DFT results

tetragonal AgAlSe2 (101) (space group P42/m), t_film = 17.2 Å | DFT-HSE06 | calculated smallest valence-to-conduction band gap at the same k-point 3.555 eV [experiment: bulk AgAlSe2 (chalcopyrite, I-42d): band gap = 2.55 eV]
Ba2OsH6 (space group Fm-3m), (111) surface, 9.2 Å film | DFT-HSE06 | calculated smallest valence-to-conduction band gap at the same k-point 2.401 eV
trigonal LiCaGaF6 (11-20) (space group P312), t_film = 7.6 Å | DFT-PBEsol | calculated smallest valence-to-conduction band gap at the same k-point 5.308 eV
monoclinic AgBi2O3F (010) (space group P21/m), t_film = 8.9 Å | DFT-HSE06 | calculated smallest valence-to-conduction band gap at the same k-point 3.152 eV
monoclinic SrSnS2 (001) (space group P21/m), t_film = 11.8 Å | DFT-r2SCAN | calculated smallest valence-to-conduction band gap at the same k-point 0.771 eV
Mg2TaN3 (space group C2/c), (110) surface, 9.9 Å film | DFT-HSE06 | calculated smallest valence-to-conduction band gap at the same k-point 2.986 eV
monoclinic Ga2SeS (space group Cm), sheet, number of layers: 2 | PBEsol+D3(BJ) | calculated smallest valence-to-conduction band gap at the same k-point 1.806 eV
monoclinic Ga2AlP3 (space group Cc) | SCAN | calculated smallest valence-to-conduction band gap at the same k-point 2.237 eV
hexagonal Cd3S2Te (10-10) (space group P63mc), t_film = 7.4 Å | HISS | calculated smallest valence-to-conduction band gap at the same k-point 2.017 eV
monoclinic CuCdAlTe3 (010) (space group Cm), t_film = 6.5 Å | DFT-HSE06 | calculated smallest valence-to-conduction band gap at the same k-point 1.707 eV
orthorhombic BaAg2HfSe4 (001) (space group I222), t_film = 8.5 Å | DFT-HSE06 | calculated smallest valence-to-conduction band gap at the same k-point 2.500 eV
orthorhombic CdZnSe2 (space group Pmn21) | DFT-r2SCAN | calculated smallest valence-to-conduction band gap at the same k-point 1.317 eV [experiment: CdZnSe2 (alloy, F-43m): band gap = 2.1 eV (experimental value quoted from Adachi's 2009 compilation)]